Calculated properties

Formula, Symmetry, System, Method, net spin moment [μB/atom], measured
LiRhCo₂C, P4/mmm, -, PBEsol, 0.4, -
D019 MoCo₃, -, -, PBEsol+SOC, 0.2, -
full-Heusler MnCo₂Al, -, "(001) plane strained biaxially by +1.5%, remaining dimensions unchanged", PBEsol+SOC, 1.0, "unstrained MnCo2Al (Fm-3m): saturation moment per atom 0.99 μB (polycrystal, 5 K, SQUID magnetometry)"
NbMoTi₂O₈, C222, -, LAK, 0.2, -